Computed values

Hg2MgS4Zn (No. 82)
functional: r2SCAN meta-GGA
density: 5.50 g/cc
decomposition energy ΔE_d (compound minus competing phases): 31 meV/atom
cohesive energy (E_coh): 2.74 eV per atom

CsKO (No. 129)
functional: r2SCAN+rVV10
density: 4.41 g/cc
decomposition energy ΔE_d (compound minus competing phases): 15 meV/atom
cohesive energy (E_coh): 2.71 eV per atom

silver iodide (No. 194)
functional: r2SCAN+rVV10
density: 6.90 g/cc
cohesive energy (E_coh): 2.56 eV per atom
experiment: AgI (iodyrite, P63mc): density 5.7 g/cm³; AgI (phase not stated): cohesive energy 108.3 kcal/mol

BeGeTh (No. 187)
functional: r2SCAN meta-GGA
density: 8.84 g/cc
decomposition energy ΔE_d (compound minus competing phases): 9 meV/atom
cohesive energy (E_coh): 5.24 eV per atom
Fermi-level density of states: 0.16 per eV per atom

B5CRb (No. 99)
functional: r2SCAN meta-GGA
density: 3.46 g/cc
decomposition energy ΔE_d (compound minus competing phases): -19 meV/atom
cohesive energy (E_coh): 5.73 eV per atom

CuRhZr4 (No. 124)
functional: r2SCAN meta-GGA
density: 7.54 g/cc
decomposition energy ΔE_d (compound minus competing phases): 28 meV/atom
cohesive energy (E_coh): 5.70 eV per atom
Fermi-level density of states: 1.16 per eV per atom

AsSnYb (No. 129)
functional: r2SCAN meta-GGA
density: 7.85 g/cc
decomposition energy ΔE_d (compound minus competing phases): 28 meV/atom
cohesive energy (E_coh): 3.63 eV per atom
Fermi-level density of states: 0.84 per eV per atom

SbSrTl (No. 62)
functional: r2SCAN+rVV10
density: 6.98 g/cc
cohesive energy (E_coh): 3.11 eV per atom
Fermi-level density of states: 0.021 per eV per atom

BaO8PbW2 (No. 119)
functional: r2SCAN meta-GGA
density: 6.35 g/cc
decomposition energy ΔE_d (compound minus competing phases): 56 meV/atom
cohesive energy (E_coh): 6.05 eV per atom

AuPdTa (No. 47)
functional: r2SCAN meta-GGA
density: 16.48 g/cc
decomposition energy ΔE_d (compound minus competing phases): 15 meV/atom
cohesive energy (E_coh): 5.47 eV per atom
Fermi-level density of states: 0.43 per eV per atom

CsHgNdSe3 (No. 63)
functional: r2SCAN meta-GGA
density: 5.94 g/cc
decomposition energy ΔE_d (compound minus competing phases): -22 meV/atom
experiment: density 6.219 g/cm³ (orthorhombic, 153 K, calculated from X-ray cell)

AlCd4PS4 (No. 82)
functional: r2SCAN meta-GGA
density: 4.35 g/cc
decomposition energy ΔE_d (compound minus competing phases): 14 meV/atom
cohesive energy (E_coh): 3.09 eV per atom

NdYSbTe3 (Pm)
functional: r2SCAN+rVV10
density: 6.97 g/cc
decomposition energy ΔE_d (compound minus competing phases): 25 meV/atom
Fermi-level density of states: 0.13 per eV per atom

PPd3Sr (No. 99)
functional: r2SCAN meta-GGA
density: 7.70 g/cc
decomposition energy ΔE_d (compound minus competing phases): 15 meV/atom
cohesive energy (E_coh): 4.34 eV per atom
Fermi-level density of states: 0.36 per eV per atom

NaSe4Ta2 (No. 44)
functional: r2SCAN meta-GGA
density: 7.19 g/cc
cohesive energy (E_coh): 4.94 eV per atom
Fermi-level density of states: 0.45 per eV per atom

BaK4S8V2 (No. 72)
functional: r2SCAN+rVV10
density: 2.69 g/cc
decomposition energy ΔE_d (compound minus competing phases): -8 meV/atom
cohesive energy (E_coh): 4.20 eV per atom

BrClFRb (No. 8)
functional: r2SCAN+rVV10
density: 3.08 g/cc
decomposition energy ΔE_d (compound minus competing phases): 35 meV/atom
cohesive energy (E_coh): 2.68 eV per atom

SrC4O4 (P4/m)
functional: r2SCAN+rVV10
density: 2.85 g/cc
decomposition energy ΔE_d (compound minus competing phases): 409 meV/atom
cohesive energy (E_coh): 6.13 eV per atom

hexagonal La2O3 (P-3m1)
functional: r2SCAN meta-GGA
density: 6.58 g/cc
decomposition energy ΔE_d (compound minus competing phases): -448 meV/atom
cohesive energy (E_coh): 6.96 eV per atom
experiment: density 6.51 g/cm³ (theoretical full density), cohesive energy 7.03 eV per atom (with the zero-point motion left in, extrapolated to 0 K, from enthalpies of formation and atomisation)

SbTe3 (No. 166)
functional: optB86b-vdW
density: 6.45 g/cc
Fermi-level density of states: 0.00 per eV per atom

Hf2O7Rb2Sn (No. 2)
functional: r2SCAN meta-GGA
density: 6.06 g/cc
decomposition energy ΔE_d (compound minus competing phases): 60 meV/atom
cohesive energy (E_coh): 5.85 eV per atom

AgKNa2O2 (No. 58)
functional: r2SCAN meta-GGA
density: 3.47 g/cc
decomposition energy ΔE_d (compound minus competing phases): 0 meV/atom
cohesive energy (E_coh): 3.05 eV per atom

aluminum thiophosphate (No. 16)
functional: r2SCAN+D4
density: 2.02 g/cc
decomposition energy ΔE_d (compound minus competing phases): 20 meV/atom

ClGe2I3 (No. 156)
functional: r2SCAN+D4
density: 4.63 g/cc
decomposition energy ΔE_d (compound minus competing phases): 35 meV/atom

germanium dichloride (No. 92)
functional: rev-vdW-DF2
density: 2.79 g/cc
decomposition energy ΔE_d (compound minus competing phases): 36 meV/atom

AlLi3SrTe4 (No. 62)
functional: r2SCAN meta-GGA
density: 3.93 g/cc
cohesive energy (E_coh): 3.31 eV per atom

NaRa4 (No. 87)
functional: r2SCAN meta-GGA
density: 4.50 g/cc
cohesive energy (E_coh): 1.35 eV per atom

AcBa2ClN2 (No. 8)
functional: r2SCAN+rVV10
density: 6.27 g/cc
decomposition energy ΔE_d (compound minus competing phases): 5 meV/atom
cohesive energy (E_coh): 4.75 eV per atom

CaGa2Ge2 (P-3m1)
functional: r2SCAN meta-GGA
density: 4.98 g/cc
decomposition energy ΔE_d (compound minus competing phases): 35 meV/atom
cohesive energy (E_coh): 3.48 eV per atom
Fermi-level density of states: 0.14 per eV per atom

Pt2ZnAl2Si (P-4m2)
functional: GGA-PBE
density: 8.69 g/cc
decomposition energy ΔE_d (compound minus competing phases): 27 meV/atom
cohesive energy (E_coh): 4.62 eV per atom
Fermi-level density of states: 0.39 per eV per atom

AlSi3Y (No. 74)
functional: GGA-PBEsol
density: 3.92 g/cc
Fermi-level density of states: 0.41 per eV per atom

Ca2O6Sr (No. 139)
functional: r2SCAN meta-GGA
density: 3.85 g/cc
decomposition energy ΔE_d (compound minus competing phases): 86 meV/atom
cohesive energy (E_coh): 4.61 eV per atom